DFT results

We ran r²SCAN+rVV10 on AgHf2Se4 (P2/c, no. 13) and found that its formation energy is -1.3 eV per atom.
When spinel MgAl2Se4 is calculated with r²SCAN+rVV10, the shear modulus is 31 GPa and the Young's modulus is 82 GPa.
We ran r2SCAN meta-GGA on AlNbO3 (P-6m2, no. 187) and found that its formation energy is -2.9 eV per atom.
When AgRuS3 (Pnma) is calculated with r²SCAN+rVV10, the net magnetic moment is 0.0 μB per atom.
We ran r²SCAN+rVV10 on Y2MoO5(O2) (P21/c, no. 14) and found that its formation energy is -2.8 eV per atom.
When ScZnPS (P3m1, no. 156) is calculated with the RPA on formation and cohesion (on r²SCAN's orbitals), the formation energy by the RPA is -1.29 eV per atom and the cohesive energy by the RPA is 4.07 eV per atom.
When bismuth trioxide (Bi2O3) (C2/c, no. 15) is calculated with DD-r²SCANH with spin-orbit coupling, the excess of the least direct gap over the band gap by DD-r2SCANH is 0.37 eV.
When NiCoIr2O6 (P-1, no. 2) is calculated with r²SCAN+U, the density is 8.90 g/cm³ and the energy above competing phases is 262 meV/atom.
When CuNbCO5 (Pbca, no. 61) is calculated with r²SCAN+rVV10, the formation energy is -1.8 eV per atom.
We ran r²SCAN+rVV10 on SbF3 (Ama2) and found that its volume is 16 Å³ per atom. When it is measured, the volume is 16.76 Å³/atom (diffraction).
When ScCr3As3 (P4/nmm, no. 129) is calculated with r²SCAN+rVV10 (remark: the magnetic order is undecided), the largest atomic moment is 3.33 μB, the magnetisation is 0.00 T, the size of the spin polarisation at Fermi level is 0.00 % and the lead of parallel spins over the best other order is -123 meV per magnetic atom.
We ran r²SCAN+rVV10 on RhZrTe4 (P-3m1) and found that its density is 7.12 g/cm³, its energy above competing phases is 47 meV/atom, its cohesive energy is 4.36 eV/atom and its states at Fermi level is 0.57 per eV per atom.
When LiMgVO4 (Cmcm, no. 63) is calculated with r²SCAN+rVV10, the shear modulus is 62 GPa and the Young's modulus is 156 GPa.
When diiron arsenide (Fe2As) (Pmmn, no. 59) is calculated with r²SCAN+rVV10, the net magnetic moment is 1.9 μB per atom.
We ran r2SCAN meta-GGA on HfO2 (Pbcn) (no spin) and found that its calculated band gap is 5.3 eV. Experimentally, HfO2 (monoclinic, P21/c) has a band gap of 5.7 eV.
We ran r2SCAN meta-GGA on TaCrRu2 (Fm-3m) and found that its shear modulus is 100 GPa and its Young's modulus is 264 GPa.
We ran r²SCAN+rVV10 on TaCo3CuAs4 (Pm, no. 6) and found that its calculated band gap is 0.0 eV.
We ran r2SCAN meta-GGA on Ti3Mo (Fm-3m, no. 225) and found that its largest atomic moment is 1.08 μB, its magnetisation is 0.47 T and its size of the spin polarisation at Fermi level is 18 %.
We ran r2SCAN meta-GGA on PdSnGe (P4/nmm, no. 129) and found that its volume is 19 Å³ per atom.
When YMgFe2 (Pmma, no. 51) is calculated with r2SCAN meta-GGA, the net magnetic moment is 0.0 μB per atom.
We ran r²SCAN+rVV10 on (ClO2F)(ClOF3) (Pnma, no. 62) and found that its formation energy is -0.5 eV per atom.
When Zr2TiN2 (C2/m, no. 12) is calculated with r2SCAN meta-GGA, the net magnetic moment is 0.0 μB per atom.
We ran r2SCAN meta-GGA on lanthanum(III) fluoride (LaF3) (Pm-3n, no. 223) and found that its shear modulus is 61 GPa and its Young's modulus is 159 GPa. In the lab, LaF3 (P-3c1) shows a shear modulus of 46 GPa and a Young's modulus of 120 GPa.
When BeZr2O5 (P21/c, no. 14) is calculated with r2SCAN meta-GGA, the formation energy is -3.4 eV per atom.